* Rb₃AsTe₃ (C2/c), (311̄) face: r2SCAN+rVV10 surface energy 0.26 J/m2
* Cu2Si (P63/mmc): r2SCAN, from the Fermi surface mean plasma frequency 6.42 eV
* Ho₄Sb₃ (I4/mmm): PBEsol (remark: 4f moments left out) net magnetic moment 0.00 μB/atom
* AgLaCaS₃ (Pnma): Meep, on r2SCAN with the gap of HSE06 wire-grid extinction ratio at 248 nm 44.0 dB, wire-grid transmittance at 248 nm 40 %
* MgZn3O4 (Pmn21): r2SCAN, averaged at 300 K, over all directions mean hole mass 2.63 mₑ
* InAgS₂ (Pna2₁): r2SCAN+rVV10 density 4.91 g/cm³, energy above competing phases -9 meV/atom, cohesive energy 3.55 eV/atom; vs observed: InAgS2 (chalcopyrite, I-42d): density = 5 g/cm³ (low-temperature form)
* Zr11VO24 (P1): r2SCAN+U bulk modulus 204 GPa
* ZnSiO₃ (Pnma): r2SCAN net magnetic moment 0.00 μB/atom
* CdI2-type SnSe₂, temperature: 300: Boltzmann equation in r2SCAN+rVV10 mean lattice thermal conductivity at 300 K by the Boltzmann equation in r2SCAN 6.99 W/(m K), lattice thermal conductivity in its worst direction at 300 K by the Boltzmann equation in r2SCAN 1.53 W/(m K), ratio of the lattice thermal conductivity in r2SCAN with dispersion forces at 300 K in the best direction to that in the worst 6.3, mean width of the phonons, as a share of their frequency, in r2SCAN with dispersion forces at 300 K 1.5 %, share of the lattice thermal conductivity that is tunnelling between modes at 300 K by the Boltzmann equation in r2SCAN 1.07 %; vs observed: thermal conductivity = 0.9 W/(m K) (single crystal, along c, 300 K, laser flash)
* WV₅Si₂ (P4̄m2): isotropic Eliashberg theory in r2SCAN superconducting temperature by isotropic Eliashberg theory 16.9 K
* Mg2Si5O12 (Ima2): r2SCAN net magnetic moment 0.00 μB/atom
* MgGe₃Te₄ (R3̄m): r2SCAN+rVV10 shear modulus 37 GPa, Young's modulus 91 GPa